Calculated properties

Crystal	Symmetry	Case	Functional	Remark	Result	observed
Ti2V3CN4	P-6m2, hexagonal	-	PET-OMat-S (machine-learned potential)	-	lowest zone-center optical phonon frequency (negative if imaginary) 116.3 1/cm	-
BaMg2As2	I4/mmm, tetragonal	-	DFT-r2SCAN	-	mass density 4.318 g cm⁻³; average nearest-neighbour interatomic distance 2.851 Å; lattice parameter along the a axis 4.328 Å; lattice parameter c 13.79 Å; average distance from the As site to its 4 nearest neighbors 2.665 Å	-
MgPt6Pd	Fm-3m, cubic	-	DFT (LDA)	-	atomic volume 14.7 Å3/atom	-
Co4AlIn2Ge	Pmmm, orthorhombic	+4.5% biaxial strain in the (001) plane	CHGNet 0.3.0 (machine-learned potential)	-	lowest zone-center optical phonon frequency (negative if imaginary) -89.14 1/cm	-
TaVN2	Pmn21, orthorhombic	-	PBEsol+DMFT	-	largest lasting magnetic moment of any d shell in the paramagnetic regime 0.240 Bohr magnetons; maximum equal-time d-shell moment 1.737 Bohr magnetons; effective mass enhancement 1.233	-
HP1-silicon(IV) sulfide	-	+2.4% uniaxial strain along [010]	PET-OMat-S+D3(BJ) (machine-learned potential)	without LO-TO splitting	highest phonon wavenumber at q = 0 (without LO–TO splitting) 592 1/cm	unstrained SiS2 (bulk chain structure of edge-sharing tetrahedra, Ibam): highest zone-centre phonon 630 cm⁻¹ (Raman)
MnFe2Ge	Fm-3m	-	DFT-PBEsol	without LO-TO splitting	highest phonon wavenumber at q = 0 (without LO–TO splitting) 275 1/cm	-
Zr6PtSb2	P-62m, hexagonal	-	rev-vdW-DF2	-	mean density of states in a window of roughly ±0.2 eV centred on EF 0.701 states/eV per atom	-
TiZrSnS6	Cm, monoclinic	-	HSE06+D3(BJ)	-	atomic volume 20.6 Å3/atom	-
RbLiCdTe2	I-4m2, tetragonal	-	DFT (LDA)	-	atomic volume 29.4 Å3/atom	-
CuSbTe	Pnma, orthorhombic	-	DFT-PBEsol	-	lowest zone-center optical phonon frequency (negative if imaginary) 29.53 1/cm; average κL at 300 K 6.919 W/m-K; average lattice thermal conductivity of the isotopically pure crystal at 300 K 7.002 W/m-K	-
Cs2SICl3Br2	Fmm2, orthorhombic	-	DFT-r2SCAN	-	lattice parameter along the a axis 10.83 Å; cell length b 10.98 Å; lattice parameter c 10.42 Å; mass density 3.702 g cm⁻³; average nearest-neighbour interatomic distance 2.745 Å	-
Ca3Zn	P-6m2, hexagonal	-	BEEF-vdW	-	mean density of states in a window of roughly ±0.2 eV centred on EF 1.206 states/eV per atom; Voigt–Reuss–Hill shear modulus 6.47 GPa; Young's modulus (Voigt–Reuss–Hill average) 17.41 GPa; elastic stiffness c11 24.33 GPa; elastic stiffness c12 17.01 GPa; elastic stiffness c13 12.00 GPa	-
Rb2HfCl2I4	C2/m, monoclinic	-	DFT (LDA)	doubtful: it includes the strain energy of another functional's geometry	ΔHf -1.72 eV/atom	-
Sr2Ni2InSn5	Amm2, orthorhombic	-	DFT-PBEsol	-	mean density of states in a window of roughly ±0.4 eV centred on EF 0.366 states/eV per atom; max. Γ phonon freq. (computed cell) 232.4 1/cm	-
Pd4PtAg4	I4/mmm, tetragonal	-1% uniaxial strain along [001]	DFT-PBEsol	-	lowest zone-center optical phonon frequency (negative if imaginary) 106.8 1/cm	-
SiBr4 (silicon(IV) bromide)	I-42m, tetragonal	at 1 GPa	DD-RSH-CAM	-	calculated min. direct gap 7.285 eV	-
W4C3	I4/mmm	-	DFT-r2SCAN	-	atomic volume 11.3 Å3/atom	-
InAl3N4	P3m1, trigonal	+1.6% biaxial strain in the (0001) plane	DFT (LDA)	-	calculated min. direct gap 1.645 eV	-
RuGa3	P42/mnm, tetragonal	-	DFT-r2SCAN	-	ΔHf -0.40 eV/atom	-
LuNi2Si2	I4/mmm	-	PET-OMat-S (machine-learned potential)	-	atomic volume 14.5 Å3/atom	-
MgVI4	P2/m	-	r2SCAN+D3(BJ)-ATM	-	net spin moment 0.50 μB/atom	-
LaAgAlSi2	I4mm, tetragonal	-	DFT-PBEsol	without LO-TO splitting	highest phonon wavenumber at q = 0 (without LO–TO splitting) 341 1/cm	-
MoPt2Ag	P4/mmm, tetragonal	-	DFT-HSE06	-	bulk modulus B 202 GPa	-
cubic boron nitride	-	+1.2% uniaxial strain along [001]	DFT-HSE06	-	calculated band gap Eg 5.66 eV	unstrained BN (zincblende, F-43m): band gap 6.4 eV (300 K)
Ca2AgSn	P4/mmm, tetragonal	-	DFT-PBEsol	-	mean density of states in a window of roughly ±0.2 eV centred on EF 0.438 states/eV per atom; Voigt–Reuss–Hill shear modulus 24.23 GPa; Young's modulus (Voigt–Reuss–Hill average) 61.26 GPa; elastic stiffness c11 66.25 GPa; elastic stiffness c12 24.45 GPa; elastic stiffness c13 35.32 GPa	-
Mg4CuGa	I422, tetragonal	-1.5% biaxial strain in the (100) plane	HSE03	-	calculated band gap Eg 0.00 eV	-
Pb4STe3	C2/m, monoclinic	-	sX-LDA	-	calculated min. direct gap 0.871 eV	-
CaPd2Zn2	I4/mmm	-	r2SCAN+SOC	-	atomic volume 18.7 Å3/atom	-
FrScO2	P63/mmc	-	DFT-HSE06	-	lowest zone-center optical phonon frequency (negative if imaginary) 34.51 1/cm	-
Zn2HgAsI3	Pm, monoclinic	+2.4% biaxial strain in the (010) plane	DFT-PBEsol	-	atomic volume 34.7 Å3/atom	-
γ-MoC	P-6m2	+3% biaxial strain in the (10-10) plane	DFT-PBEsol	-	lowest zone-center optical phonon frequency (negative if imaginary) 463.7 1/cm	-